Simulation summary

r²SCAN run on CaMg2Bi2 in P-3m1 finished: incompressibility = 39 GPa [measured: bulk modulus 36 GPa (resonant ultrasound spectroscopy)]
PET-OMat-S (machine-learned potential) run on orthorhombic ZnNiV in Imm2 finished: incompressibility = 161 GPa
PET-MAD-S 1.6+D3(BJ) (machine-learned potential) run on monoclinic Ga2AlTl3S3Se3 in Cm finished: incompressibility = 32 GPa
PET-OMAD-S (machine-learned potential) run on trigonal PbGe11 in P3m1 finished: incompressibility = 57 GPa
LDA run on rutile IrO2 finished: incompressibility = 331 GPa
PET-MAD-S 1.6 (machine-learned potential) run on trigonal In2GaB3Sb6 in P3m1 finished: incompressibility = 59 GPa
MACE-MPA-0 (machine-learned potential) run on monoclinic Co3FeB4 in Cm finished: incompressibility = 246 GPa
MACE-MPA-0 (machine-learned potential) run on BaPaO3 in Pm-3m finished: incompressibility = 104 GPa
MACE-MPA-0+D3(BJ) (machine-learned potential) run on In5As3Sb2 in R3m finished: incompressibility = 49 GPa
SevenNet-l3i5 (machine-learned potential) run on Mn2Fe2PdNi11 in Amm2 finished: incompressibility = 166 GPa
PET-MAD-S 1.6 (machine-learned potential) run on orthorhombic WNbCO in Pmma finished: incompressibility = 241 GPa
PBEsol run on rhombohedral NaCsO8I2 in R-3m finished: incompressibility = 14 GPa
PET-MAD-S 1.6 (machine-learned potential) run on trigonal Cd6S5Se in P3m1 finished: incompressibility = 59 GPa
MACE-MPA-0 (machine-learned potential) run on hexagonal AlGaIn2Se6 in P-6m2 finished: incompressibility = 58 GPa
PBE run on rock-salt TiN in Fm-3m, at 10 GPa finished: incompressibility = 320 GPa [measured: TiN (Fm-3m) at ambient pressure: bulk modulus 292 GPa]
PBE run on zinc-blende InP in F-43m finished: incompressibility = 59 GPa [measured: bulk modulus 71 GPa (cubic)]
PBE+D3 run on tetragonal In2AgLiTe4 in I-4 finished: incompressibility = 35 GPa
AM05 run on body-centered cubic Ta finished: incompressibility = 212 GPa [measured: bulk modulus 200 GPa (300 K)]
PET-OMat-S (machine-learned potential) run on rhombohedral In5PAs2Sb2 in R3m finished: incompressibility = 43 GPa
PET-OMat-S (machine-learned potential) run on AlNb2C MAX phase in P63/mmc, at the lattice parameters of Nb2GaC finished: incompressibility = 167 GPa [measured: unstrained AlNb2C (P63/mmc): bulk modulus 209 GPa (diamond-anvil cell X-ray diffraction)]
PBE run on tetragonal InScYN3 in I4mm finished: incompressibility = 162 GPa
MEAM (force field) run on orthorhombic Co4Fe9Mn3 in Pmmm finished: incompressibility = 186 GPa
PBE run on Co in Fm-3m finished: incompressibility = 212 GPa [measured: bulk modulus 182 GPa (300 K)]
PET-OMat-S (machine-learned potential) run on tetragonal ordered Sn0.5Si0.5S2 in I-4 finished: incompressibility = 16 GPa